DFT results

1. α-GaN, +1.2% biaxial strain parallel to (11-20): PET-MAD-S 1.6+D3(BJ) (machine-learned potential) mean atomic volume 11 Å³ per atom [observed: unstrained GaN (P63mc): volume 11.52 Å³/atom (diffraction)]
2. Sr3HfTi2O9 [P4/mmm], +1% biaxial strain parallel to (001): DFT (PBE) mean atomic volume 13 Å³ per atom
3. RbScCuN2 [P-4m2]: PW91 N(E) within ~0.2 eV of E_F 0.699 states/eV per atom, largest single-site spin moment (m_max) 0.000 μ_B
4. Nb3V2N5 [C2/m]: DFT (PBE) (remark: not the ground state) formation energy from the elements -0.9 eV per atom
5. Pd2Ni2SiGe3 [Pm], +2% biaxial strain parallel to (001): DFT (PBEsol) N(E) within ~0.2 eV of E_F 0.306 states/eV per atom, ΔE vs. the undeformed cell 6.294 meV atom⁻¹, average in-plane stress (tensile positive) 3.577 GPa
6. Ti2Mo2CN3 [P3m1], -1.5% uniaxial strain parallel to [0001]: rev-vdW-DF2 (remark: doubtful) magnetic moment 0.1 Bohr magnetons per atom
7. Mg3CdN2I2 [Cmm2], +0.8% uniaxial strain parallel to [010]: PBE+D3 mean atomic volume 23 Å³ per atom
8. GeBi2STe3, 2D sheet: DFT-LDA calculated direct band gap 0.493 eV
9. Cr2PbGeI2, 2D sheet: DFT (PBEsol) (remark: doubtful) N(E) within ~0.2 eV of E_F 0.416 states/eV per atom, spin polarization near E_F 67.33 %
10. MgZn2O3 [Imm2], under 5 GPa: mBJ electron band mass 0.39 m_e
11. NaLiGe2Ta2O10 [C2]: PET-OMAD-S (machine-learned potential) mean atomic volume 12 Å³ per atom
12. lacunar spinel V4GaS8 [F-43m], uniaxially strained by +2.4% along [001], zero transverse strain: DFT-LDA (remark: doubtful: the average over energy may be far from the value at the Fermi level itself, and can even change the other way) N(E) within ~0.4 eV of E_F 0.501 states/eV per atom, spin polarization near E_F -15.70 %
13. GaAl3P4 [Pmm2]: MACE-MPA-0 (machine-learned potential) (remark: doubtful: it relaxed to a cell whose proportions differ from the given one's by over 8%) formation energy from the elements -0.3 eV per atom
14. MgSnTe2 [P4/mmm]: DFT (PBE) formation energy from the elements -0.5 eV per atom
15. Hf2V2Si3Ge [Pm], constrained to the Hf2Ti2Si3Ge lattice: DFT (PBEsol) mean nearest-neighbor separation 2.517 Å, average nearest-neighbor distance at the 7-coordinate V site 2.692 Å
16. Gd3TaO7 [C2221]: PBE+U largest single-site spin moment (m_max) 6.840 μ_B